First-principles data

DFT-PBEsol gives Sc2InYO6 [R32, #155] a cell volume per atom of 12.2 Å3/atom.
PET-OMat-S (machine-learned potential) gives ZrCo6SiGe5 [P-6m2, #187] a min. optical phonon freq. at Γ (imag. as negative) of -83.46 cm^-1.
HSE06@PBE gives Zr2BiKO6 [C2/m, #12] ((010)-plane biaxial strain: +1.5%) a theoretical direct gap Eg,dir of 4.214 eV.
DFT-PBEsol gives SnWO5 [Amm2] (-2% biaxial strain in the (010) plane) a maximum first-shell O–neighbour separation r_max of 2.050 Å and an εzz (z normal to the (010) plane) of 1.273 %.
DFT-PBE predicts that SnZrPb2O6 [Amm2, #38] ((100)-plane biaxial strain: -1.5%) has an average electron effective mass of 0.30 mₑ.
DFT-PBEsol gives a 2D sheet of arsenic selenide (remark: doubtful: it includes the strain energy of another functional's geometry) a formation energy from the elements of -0.08 eV per atom.
GFN1-xTB (tight binding) predicts that SnPb3Te4 [P4/mmm, #123] has a B0 of 100 GPa.
PBE+D3(BJ) predicts that ordered In0.75Ga0.25Te [P3m1, #156] has a formation energy from the elements of -0.26 eV per atom.
r2SCAN+rVV10 predicts that Ge2Ga2O5 [P-3m1, #164] has a cell volume per atom of 11.5 Å3/atom.
SevenNet-l3i5 (machine-learned potential) gives ordered Si0.5Sn0.5 [P3m1, #156] ((0001)-plane biaxial strain: -1.5%) an energy relative to the unstrained structure of 3.772 meV per atom and a mean in-plane stress σ∥ (positive = tensile) of -1.475 GPa.
revPBE+D3(BJ) predicts that ZnMg2O3 [P-3m1, #164] (under uniaxial strain of +3% in the [0001] direction) has a hole effective mass (harmonic mean over directions) of 1.072 mₑ, an energy relative to the unstrained structure of 7.560 meV per atom and a uniaxial stress (+ tensile, − compressive) of 8.842 GPa.
PBE+D3(BJ) predicts that WMoS2Se2 [P-6m2] (+1% uniaxial strain along [1-100]) has a theoretical band-gap energy of 0.81 eV. In experiments on WMoS2Se2 (alloy, P63/mmc), the optical gap is 1.74 eV (nanostructure, UV-Vis absorbance).
DFT-r2SCAN predicts that Pd3PtSiGe3 [Pm, #6] (at the lattice parameters of PtNi3SiGe3) has a DOS near EF (about ±0.2 eV) of 0.207 states/eV per atom.
PBE+D3(BJ) gives 3C-SiC [F-43m] (+1% biaxial strain in the (001) plane) a theoretical band-gap energy of 1.20 eV. Measurements on unstrained SiC (β, sphalerite, F-43m) find a band gap of 2.3 eV (298 K).
DFT (LDA) gives ordered TaTe0.25Se1.75 [P3m1, #156] a DOS near EF (about ±0.4 eV) of 0.671 states/eV per atom.
PET-MAD-S 1.6+D3(BJ) (machine-learned potential) gives ferroelectric lithium tantalate [R3c, #161] (under uniaxial strain of +1.5% in the [11-20] direction) a cell volume per atom of 10.4 Å3/atom. Experiment gives unstrained LiTaO3 (R3c) a volume of 10.56 Å³/atom (diffraction).